First-principles data

K2NiF4-type dicalcium germanate, under an applied pressure of 15 GPa | PBEsol | average volume per atom 10.7 Å3/atom [experimental value: Ca2GeO4 (Pnma) at ambient pressure: volume 14.46 Å³/atom (295 K, diffraction)]
In3GaTe3Se in Immm | r2SCAN | average volume per atom 27.9 Å3/atom
B2 AuMg in Pm$\bar{3}$m, under uniaxial strain of +2.4% in the [001] direction | revPBE+D3(BJ) | average volume per atom 16.7 Å3/atom [experimental value: unstrained AuMg (Pm-3m): volume 17.31 Å³/atom (diffraction)]
zinc-blende AlP in F-43m, +1% biaxial strain in the (111) plane | GFN1-xTB (tight binding) | average volume per atom 21.8 Å3/atom